DFT results

- LiGaGeO4 in I-4: PBEsol+D3 mean atomic volume 12.5 A^3/atom [expt.: LiGaGeO4 (R-3): volume 12.41 Å³/atom (diffraction)]
- vacancy-ordered double perovskite potassium chlorostannate in Fm-3m: BLYP mean atomic volume 31.6 A^3/atom [expt.: volume 27.45 Å³/atom (diffraction)]
- ordered Cd0.75Zn0.25Se0.25Te0.75 in P3m1: HSE06 mean atomic volume 32.1 A^3/atom
- ordered AlAs0.8Sb0.2 in I-4: r2SCAN+D3(BJ) mean atomic volume 23.8 A^3/atom
- Ag2MgSiO4 in I-4, under 2 GPa pressure: PBEsol mean atomic volume 12.6 A^3/atom
- Ga2Al2NP3 in Cm, -1% biaxial strain parallel to (100): HSE06 mean atomic volume 17.2 A^3/atom
- ScSeF in P6_3mc: HSE06 mean atomic volume 17.8 A^3/atom
- ditellurium iodide in C2/m: rev-vdW-DF2 mean atomic volume 38.1 A^3/atom [expt.: Te2I (Pnma): volume 35.98 Å³/atom (diffraction)]
- TiFe2B4 in Immm: MACE-MPA-0 (machine-learned potential) mean atomic volume 8.1 A^3/atom
- Ta15Ru in Pm-3m, at 2.5 GPa: r2SCAN mean atomic volume 17.6 A^3/atom
- calcium monotelluride in R-3m: PET-OMAD-S+D3(BJ) (machine-learned potential) mean atomic volume 38.1 A^3/atom [expt.: CaTe (Fm-3m): volume 31.93 Å³/atom (diffraction)]
- HgScAu in P-62m: HSE06 mean atomic volume 20.2 A^3/atom
- CoCu2Al4 in C2/m, +1% biaxial strain in the (001) plane: EAM (force field) (remark: doubtful: it relaxed to a cell whose proportions differ from the given one's by over 8%) mean atomic volume 14.7 A^3/atom
- Ti3Nb in Pmmn: PBEsol mean atomic volume 16.8 A^3/atom
- ordered Sn0.5Ge0.5Se in C2/m, ε_[0001] = +1%, uniaxial: r2SCAN mean atomic volume 24.7 A^3/atom
- K2GaBSe4 in Ama2: PET-MAD-S 1.6 (machine-learned potential) mean atomic volume 28.0 A^3/atom